crystal; symmetry; system; theory; calculated bandgap energy [eV]; expt.
VRuRhZn; F-43m; -; DFT (r2SCAN); 0.00; -
Mg2Au4AgAl; R-3m; -; DFT (r2SCAN); 0.00; -
Ti2VCN2; I4/mmm; (110) slab, 8.3-Å-thick slab; hybrid DFT (HSE06); 0.00; -
Hf2RuGe2; P4/mbm; (100) slab, 12.8-Å-thick slab; hybrid DFT (HSE06); 0.00; -
Pt3Cu4; C2/m; (100) surface, 5.2 Å film; hybrid DFT (HSE06); 0.00; -
Mg4AgIn5; P4/mmm; -; HSE03; 0.00; -
ZnCd5SnO8; Immm; -; DFT-PBEsol; 0.00; -
TiAl5; C2/m; (010) slab, 12.8-Å-thick slab; hybrid DFT (HSE06); 0.00; -
NaLiTiCrSe4; P2/m; -; DFT-PBEsol; 0.00; -
Zr3PdZn2; P4/mmm; (110) slab, 9.4-Å-thick slab; HISS; 0.00; -
Sn4PtS5Se5; Cm; nanosheet, 1L; rev-vdW-DF2; 0.87; -
Pt4Au; I4/m; -; r2SCAN+SOC; 0.00; -
MgLa2; P4/mmm; (110) slab, 5.3-Å-thick slab; hybrid DFT (HSE06); 0.00; -
Mg3Ru2PtSn3; P-62m; -; HSE03; 0.00; -
AgCu3; P4/mmm; (110) surface, 11.4 Å film; hybrid DFT (HSE06); 0.00; -
Zr3O2; -; (10-11) slab, ca. 12 Å thick, outermost zirconium exchanged for tin; HSE03; 0.00; -
Ta2WMn; -; (100) slab, thickness ≈ 9 Å, indexed as {110} in the underlying cubic cell; HSE12s+SOC; 0.00; -
ordered In0.5Ga0.5P; Cm; (010) slab, 8.0-Å-thick slab; DFT (r2SCAN); 1.56; bulk In0.5Ga0.5P (alloy, F-43m): band gap 1.85 eV (direct)
In2NbPO8; Amm2; -; hybrid DFT (HSE06); 4.34; -
Ti5Co6Ni; Immm; (001) slab, 17.8-Å-thick slab; hybrid DFT (HSE06); 0.00; -
SrScCuSSe2; Cmcm; (110) slab, 7.5-Å-thick slab; DFT-PBEsol; 1.34; -
PtNi2Cu3; Cm; (010) slab, 3.9-Å-thick slab; HSE03; 0.00; -
Ba2La2Zr3TiN10; I4mm; -; TASK; 0.00; -
Bi2Se2Te; R3m; nanosheet, 1L; HISS; 1.58; bulk Bi2Se2Te (alloy, R-3m): band gap 0.25 eV (ARPES at 10-80 K)